Calculated properties

titanium germanide TiGe [#198]; HSE06 (remark: doubtful: it includes the strain energy of another functional's geometry); heat of formation -0.47 eV atom⁻¹
aluminum carbide Al₁₃C₂ [#166]; HSE06; heat of formation 0.21 eV atom⁻¹
Ag2HfBr5I [I4mm]; r2SCAN+rVV10; heat of formation -1.06 eV atom⁻¹
nickel bismuth tin antimonide Ni₄BiSn₂Sb [#139]; r2SCAN+rVV10; heat of formation 0.15 eV atom⁻¹
niobium molybdenum silicide NbMoSi [#62]; PBEsol; heat of formation -0.55 eV atom⁻¹
Ta-Ni compound TaNi₃ [#11]; MACE-MPA-0 (machine-learned potential); heat of formation -0.36 eV atom⁻¹
C₇H₅BrO₂ [#4]; MS-PBEl (remark: doubtful: it includes the strain energy of another functional's geometry); heat of formation -0.20 eV atom⁻¹
LiZrPdAl [P-43m]; MACE-MPA-0 (machine-learned potential); heat of formation -0.48 eV atom⁻¹
barium bismuth oxide Ba₃Bi₂O₇ [#139]; WC (remark: doubtful: it includes the strain energy of another functional's geometry); heat of formation -2.13 eV atom⁻¹
Sr-Mg-Zn-In compound SrMgZn₂In₂ [#164]; PET-OMat-S (machine-learned potential); heat of formation -0.23 eV atom⁻¹
Pt₂NbSe₅Te [#156]; HSE06 (remark: doubtful: it includes the strain energy of another functional's geometry); heat of formation -0.51 eV atom⁻¹
In₂B₂NAs₃ [#38]; optB88-vdW; heat of formation 0.21 eV atom⁻¹
silver ruthenium bromide Ag₂RuBr₆ [#148]; optPBE-vdW; heat of formation -0.57 eV atom⁻¹
K2YBiS4 [P2/m]; vdW-DF3-opt2; heat of formation -1.52 eV atom⁻¹
Lu-Pt-Au compound Lu₃PtAu₂ [#123]; MACE-MPA-0 (machine-learned potential); heat of formation -1.03 eV atom⁻¹
Cr-W-Pt compound CrWPt₆ [#187]; LDA (remark: doubtful: it includes the strain energy of another functional's geometry); heat of formation -0.18 eV atom⁻¹
lanthanum indium telluride La₃InTe₆ [#160]; PET-OMAD-S+D3(BJ) (machine-learned potential); heat of formation -0.94 eV atom⁻¹
beryllium copper lead telluride BeCu₂PbTe₄ [#82]; WC (remark: doubtful: it includes the strain energy of another functional's geometry); heat of formation -0.11 eV atom⁻¹
Sc2FeAl4Ge2 [I4/mmm]; HSE06; heat of formation -0.45 eV atom⁻¹
zirconium thallium cadmium carbide Zr₄TlCdC₂ [#187]; PBEsol; heat of formation -0.66 eV atom⁻¹
lead mercury magnesium telluride PbHg₂MgTe₄ [#160]; LAK (remark: doubtful: it includes the strain energy of another functional's geometry); heat of formation -0.31 eV atom⁻¹
Gd2S3-type Y₂O₃; SevenNet-0 (machine-learned potential); heat of formation -3.47 eV atom⁻¹; vs lab value: Y2O3 (cubic, Ia-3): formation enthalpy = -1905 kJ/mol (thermochemical tables)
Zn3SnSe2Te2 [R3m]; r2SCAN; heat of formation -0.34 eV atom⁻¹
Pt-Cu compound Pt₃Cu₄ [#160]; r2SCAN; heat of formation -0.10 eV atom⁻¹